Calculations on the Ti-W compound TiW (Cmmm, orthorhombic) (uniaxial [010] strain of -3%) with PBE yield a density of states within about 0.2 eV of the Fermi level of 1.431 states/eV per atom, a mean Fermi velocity of 3.909 10⁵ m/s, an energy relative to the unstrained cell of 11.58 meV/atom and a uniaxial stress, positive in tension of -7.291 GPa. With PBEsol, we obtain for manganese zinc oxide (MnZnO2) (P3m1, trigonal) (uniaxial [1-100] strain of +1.6%) (remark: not the ground state) a density of states within about 0.2 eV of the Fermi level of 0.104 states/eV per atom, a spin polarisation near the Fermi level of 77.72 %, a largest spin moment on one atom of 4.357 μB, an energy relative to the unstrained cell of 0.875 meV/atom and a uniaxial stress, positive in tension of 1.350 GPa. With r²SCAN+rVV10, we obtain for tantalum nitride (TaN) (P6_3/mmc, hexagonal) (-3% (0001) biaxial strain) a density of states within about 0.2 eV of the Fermi level of 0.185 states/eV per atom, a mean Fermi velocity of 5.998 10⁵ m/s, an energy relative to the unstrained cell of 52.38 meV/atom and a mean in-plane stress, positive in tension of -27.45 GPa. With PBEsol, we obtain for CoNiSi4 (C2/m) a lattice constant a of 12.50 Å, a lattice constant b of 3.769 Å, a lattice constant c of 6.540 Å, a density of 5.035 g/cm³, a mean distance to the nearest neighbour of 2.293 Å and a β of the conventional cell of 100.0 °. Calculations on AlTaO4 (C2/m) (-2.4% biaxial strain in the (001) plane) with PBE0@PBE yield a calculated smallest direct gap of 7.066 eV. Calculations on Hg2ZnTe3 (C2) (+2% biaxial strain in the (100) plane, other dimensions held) with r2SCAN yield a calculated band gap of 0.85 eV. With PBEsol, we obtain for Mg2CdZn5O8 (Cm) a formation energy of -1.72 eV per atom. Calculations on Al6MoO12 (R-3) (+1.12% shear strain between [11-20] and [1-100]) with LDA (remark: doubtful) yield a hole mass (harmonic mean over directions) of 2.546 m_e. Calculations on NbW3S8 (Pmm2) (+2.4% uniaxial strain along [001]) with GFN1-xTB (tight binding) yield a volume of 17.2 Å³ per atom. With LDA, we obtain for Se (C2/m) (at 1.5 GPa) a calculated band gap of 0.00 eV. Measurements on Se (hexagonal tellurium structure) at ambient pressure find a band gap of 1.8 eV (298 K). Calculations on 2H-SiGe (uniaxial [11-20] strain of -1.2%) with PBEsol yield a calculated smallest direct gap of 0.413 eV. Calculations on half-Heusler SnNiHf (uniaxial [111] strain of -1.5%) with optB88-vdW yield a volume of 19.1 Å³ per atom. As measured, unstrained SnNiHf (F-43m) has a volume of 18.76 Å³/atom (diffraction). Calculations on KHgAs3O6 (R3) with PBEsol (remark: doubtful) yield a hole mass (harmonic mean over directions) of 0.962 m_e. Calculations on AuO2F6 (P-1) (at 1.5 GPa) with vdW-DF-C09 yield a volume of 11.9 Å³ per atom. In the lab, AuO2F6 (P-1) at ambient pressure shows a volume of 13.06 Å³/atom (diffraction). With PBE, we obtain for TeSe5 (P1, triclinic) (uniaxial [001] strain of -2%) a calculated smallest direct gap of 0.397 eV. With PBE, we obtain for AlGaNP (P3m1, trigonal) (remark: without LO-TO splitting) a highest zone-center phonon frequency of 644 cm⁻¹.